Calculated properties

r²SCAN gives Ba4HfZr3S12 (P-1) an average distance from Hf to its 6 nearest neighbors of 2.528 Å.
LDA predicts that a two-dimensional (2D) nanosheet of 1T-HfS2 (P-3m1, no. 164) (1 layer thick) has a theoretical direct band gap of 1.880 eV.
PBEsol predicts that a (010)-oriented surface of Ni2GeSi (P2_1/m, no. 11) (film thickness 10.1 Å) has an avg. NN distance rNN of 2.269 Å, a height difference between the highest and lowest nuclei in the film of 8.562 Å and a minimum nearest-neighbour distance of 2.221 Å.
Experiment gives CdSe (P63mc) an ionisation energy of 6.6 eV (photoemission threshold). WC predicts that a (10-10)-oriented surface of wurtzite CdSe (P6_3mc, no. 186) (film thickness 7.6 Å) has an ionization potential of 5.79 eV.